First-principles data

trihafnium tetranitride [Fd-3m] | GLLB-SC | mh* (harmonic average over directions): 0.875 m₀
Al5BN6 [P3m1], pressure: 2.5 GPa | PBEsol | mh* (harmonic average over directions): 0.865 m₀
AlRbPBr [Cc], (100) plane strained biaxially by +1.5%, remaining dimensions unchanged | PBEsol (remark: doubtful) | mh* (harmonic average over directions): 2.177 m₀
ordered BaZr0.5Hf0.5O3 [P4/mmm] | WC (remark: doubtful) | mh* (harmonic average over directions): 1.171 m₀
cubic Sc2O3 [Ia-3] | r²SCAN (remark: doubtful) | mh* (harmonic average over directions): 1.726 m₀
ordered In0.5Ga0.25Al0.25P [I-4] | PBEsol | mh* (harmonic average over directions): 0.217 m₀
LuYLa4O9 [Cm], (100)-plane biaxial strain: +0.5% | PBEsol (remark: doubtful) | mh* (harmonic average over directions): 2.697 m₀
AgNaCl2 [P4/mmm] | PBEsol+SOC | mh* (harmonic average over directions): 0.725 m₀
2H-molybdenum(IV) telluride [P63/mmc], pressure: 1 GPa | LDA (VWN) | mh* (harmonic average over directions): 1.457 m₀
Sc4N3F3 [C2], ε_[100] = +2%, uniaxial | PBEsol | mh* (harmonic average over directions): 2.066 m₀ | energy relative to the unstrained structure: 1.279 meV/atom | σ_uniaxial (tensile > 0): 1.597 GPa
BiKTe2 [R-3m], (0001)-plane biaxial strain: +1.6% | LDA (remark: doubtful) | mh* (harmonic average over directions): 1.256 m₀
Ba2LaTaO6 [C2/m], -1% biaxial strain in the (001) plane | PBEsol (remark: doubtful) | mh* (harmonic average over directions): 1.357 m₀
Ca2PI [R-3m], ε_[11-20] = +1.2%, uniaxial | PBE | mh* (harmonic average over directions): 0.725 m₀ | energy relative to the unstrained structure: 0.790 meV/atom | σ_uniaxial (tensile > 0): 0.728 GPa
AlLuLa2O6 [C2/m] | r²SCAN | mh* (harmonic average over directions): 1.385 m₀
Ge5Si7 [Pmm2] | r²SCAN | mh* (harmonic average over directions): 0.170 m₀
ordered Ba0.5Sr0.5Hf0.5Zr0.5O3 [P2/m], pressure: 2 GPa | PBE | mh* (harmonic average over directions): 1.276 m₀
BiSbS3, nanosheet, +1.5% in-plane biaxial strain | LDA (remark: doubtful) | mh* (harmonic average over directions): 1.117 m₀
ordered AlP0.25As0.75 [Cm], cell parameters taken from Ga4PAs3 | LAK | mh* (harmonic average over directions): 0.361 m₀
Al4Bi2O9 [Pbam], (001)-plane biaxial strain: +1% | PBE (remark: doubtful) | mh* (harmonic average over directions): 2.188 m₀
3R-molybdenum(IV) selenide | GLLB-SC | mh* (harmonic average over directions): 0.991 m₀; vs experimental value: MoSe2 (P63/mmc): hole mass = 0.6 m_e (monolayer, 80 K, micro-ARPES)
ordered Ba0.5Sr0.5TiO3 [Fm-3m], (001) plane strained biaxially by +1.5%, remaining dimensions unchanged | r²SCAN (remark: doubtful) | mh* (harmonic average over directions): 1.203 m₀
Zn4Ta2O9 [P-3c1], -1.5% biaxial strain in the (0001) plane, other dimensions held | r²SCAN | mh* (harmonic average over directions): 1.463 m₀ | energy relative to the unstrained structure: 7.256 meV/atom | average of the two in-plane principal stresses (tension taken as positive): -7.105 GPa
ordered Mg0.25Cd0.75S0.5Se0.5 [Cm], (001)-plane biaxial strain: -1% | PBEsol | mh* (harmonic average over directions): 0.265 m₀ | energy relative to the unstrained structure: 1.122 meV/atom | average of the two in-plane principal stresses (tension taken as positive): -0.609 GPa
TaOBr3 [C2/m] | r²SCAN (remark: doubtful) | mh* (harmonic average over directions): 1.020 m₀